Computed values

- intermetallic Ca₂PdZn in P2₁/m: DFT (r2SCAN) volume 24.8 Å³/atom
- Sr2CuO2Br in R-3m: DFT (r2SCAN) volume 22.2 Å³/atom; vs observed: volume = 22.21 Å³/atom (diffraction)